r²SCAN gives zinc-blende CdSe (F-43m) a volume of 28.8 Å³/atom. When CdSe (P63mc) is measured, the volume is 28.05 Å³/atom (diffraction).

r²SCAN gives InO6Y3 (No. 148) a volume of 14.5 Å³/atom.

r²SCAN predicts that Al2O3 (alumina) (No. 148) has a volume of 8.8 Å³/atom. In the lab, Al2O3 (R-3c) shows a volume of 8.47 Å³/atom (diffraction).

r²SCAN predicts that Mn12Ge5 (I4/m) has a volume of 15.7 Å³/atom.